r²SCAN with spin–orbit coupling run on monoclinic Na3Ac2BiS6 [C2/m] finished: Eg (r2SCAN+SOC) = 2.52 eV
r²SCAN with spin–orbit coupling run on cubic ZIS finished: Eg (r2SCAN+SOC) = 1.87 eV; vs experimental value: band gap 2.0 eV (powder, UV-vis absorption edge)
r²SCAN with spin–orbit coupling run on hexagonal CsKPo2 [P-6m2] finished: Eg (r2SCAN+SOC) = 0.00 eV
r²SCAN with spin–orbit coupling run on SrLaAuTe3 [Cmcm] finished: Eg (r2SCAN+SOC) = 1.01 eV
r²SCAN with spin–orbit coupling run on orthorhombic LaAgSnTe3 [Cmcm] finished: Eg (r2SCAN+SOC) = 0.62 eV
r²SCAN with spin–orbit coupling run on triclinic C30H16N4 [P-1] finished: Eg (r2SCAN+SOC) = 0.61 eV
r²SCAN with spin–orbit coupling run on NaTlBa2Br6 [R3] finished: Eg (r2SCAN+SOC) = 4.19 eV
r²SCAN with spin–orbit coupling run on orthorhombic Li3CaP2 [Immm] finished: Eg (r2SCAN+SOC) = 1.16 eV
r²SCAN with spin–orbit coupling run on monoclinic Cd3GeSe2F6 [C2/m] finished: Eg (r2SCAN+SOC) = 2.46 eV
r²SCAN with spin–orbit coupling run on orthorhombic CsNaHgSe2 [Cmme] finished: Eg (r2SCAN+SOC) = 2.30 eV
r²SCAN with spin–orbit coupling run on VF5 [Pnma] finished: Eg (r2SCAN+SOC) = 3.27 eV
r²SCAN with spin–orbit coupling run on monoclinic C12H12N4 [C2/c] finished: Eg (r2SCAN+SOC) = 1.27 eV
r²SCAN with spin–orbit coupling run on monoclinic Ca2AcSbO6 [Pc] finished: Eg (r2SCAN+SOC) = 4.51 eV
r²SCAN with spin–orbit coupling run on tetragonal BeSiSb2 [I-42d] finished: Eg (r2SCAN+SOC) = 0.43 eV
r²SCAN with spin–orbit coupling run on cubic Fr2RbLuF6 [Fm-3m] finished: Eg (r2SCAN+SOC) = 5.02 eV
r²SCAN with spin–orbit coupling run on monoclinic Ni2PtS6 [C2/m] finished: Eg (r2SCAN+SOC) = 0.16 eV
r²SCAN with spin–orbit coupling run on orthorhombic Sr2SnS3 [Immm] finished: Eg (r2SCAN+SOC) = 1.68 eV
r²SCAN with spin–orbit coupling run on rock salt rubidium bromide [Fm-3m] finished: Eg (r2SCAN+SOC) = 4.82 eV; vs experimental value: band gap 7.7 eV (single crystal)
r²SCAN with spin–orbit coupling run on triclinic KSbIF3 [P-1] finished: Eg (r2SCAN+SOC) = 3.40 eV
r²SCAN with spin–orbit coupling run on monoclinic NaPbO(AsO4) [C2/c] finished: Eg (r2SCAN+SOC) = 1.87 eV
r²SCAN with spin–orbit coupling run on CaCuSbSe3 [P21/m] finished: Eg (r2SCAN+SOC) = 0.74 eV
r²SCAN with spin–orbit coupling run on rhombohedral NaLiCa2F6 [R3] finished: Eg (r2SCAN+SOC) = 7.81 eV
r²SCAN with spin–orbit coupling run on triclinic CdSb2F12 [P-1] finished: Eg (r2SCAN+SOC) = 5.05 eV
r²SCAN with spin–orbit coupling run on rhombohedral CsYTeSe [R3m] finished: Eg (r2SCAN+SOC) = 1.59 eV
r²SCAN with spin–orbit coupling run on rhombohedral Mg4GeSi [R-3m] finished: Eg (r2SCAN+SOC) = 0.38 eV
r²SCAN with spin–orbit coupling run on rhombohedral FrSr2AtO6 [R3] finished: Eg (r2SCAN+SOC) = 1.73 eV
r²SCAN with spin–orbit coupling run on rhombohedral YHBrCl [R3m] finished: Eg (r2SCAN+SOC) = 4.32 eV
r²SCAN with spin–orbit coupling run on orthorhombic FrTaB2O6 [Pmn21] finished: Eg (r2SCAN+SOC) = 3.90 eV
r²SCAN with spin–orbit coupling run on tetragonal Ag2AlBO4 [I-4] finished: Eg (r2SCAN+SOC) = 1.29 eV
r²SCAN with spin–orbit coupling run on monoclinic aluminum monoselenide (AlSe) [C2/m] finished: Eg (r2SCAN+SOC) = 1.93 eV
r²SCAN with spin–orbit coupling run on monoclinic C13H12O5 [P21] finished: Eg (r2SCAN+SOC) = 3.86 eV
r²SCAN with spin–orbit coupling run on hexagonal BaGeSi3O9 [P-6c2] finished: Eg (r2SCAN+SOC) = 4.84 eV